Crystal; Space group; System; expt.; Functional; Remark; Mean atomic volume [Å^3/atom]
Pb4SnSe2Te3; R3m; at 1 GPa; -; DFT (PBEsol); -; 30.3
Gd2NiAl4Si2; I4/mmm; -; -; DFT (PBEsol); -; 17.8
C6H3F5O3Se; P-1; at p = 1 GPa; -; r²SCAN+D3(BJ); -; 10.6
SrLa2SnO6; R3; ordered, space group R3, 40% unlike pairs; -; HSE06 hybrid DFT; doubtful: a label or description may not fit the structure that was computed; 15.6
Lu3Sc3Al2N; Fmm2; -; -; HSE06 hybrid DFT; -; 21.1
RuCuZn2; Fm-3m; -; -; r2SCAN meta-GGA; -; 12.9
Nb4Ga3; P6/mmm; +0.5% uniaxial strain along [1-100]; -; SG4; -; 16.1
W3Mo2Ru3; Pm; at 20 GPa; -; DFT (PBEsol); -; 14.0
C4Cl4S3; P-1; at 3 GPa; C4Cl4S3 (P-1) at ambient pressure: volume 21.18 Å³/atom (180 K, diffraction); DFT-LDA; -; 16.5
Mg2Co2Ga3; C2/m; +2% biaxial strain in the (001) plane; -; r2SCAN meta-GGA; -; 15.5
Ni2CuSn4; R-3m; biaxially strained by +1% in the (0001) plane; -; PET-OMAD-S (machine-learned potential); -; 18.6
L12 Pt3Sn; Pm-3m; -; volume 16.00 Å³/atom (diffraction); HISS; -; 16.0
Ti4IrAu; P4/mmm; -; -; DFT (PBEsol); -; 15.7
Hf4N3; C2/m; -; -; DFT (PBEsol); -; 13.0
Ag3AsS4; Pmn21; -; volume 22.33 Å³/atom (diffraction); PET-OMat-S+D3(BJ) (machine-learned potential); -; 21.7
RbK3I4; Cmmm; -; -; vdW-DF3-opt1; -; 43.5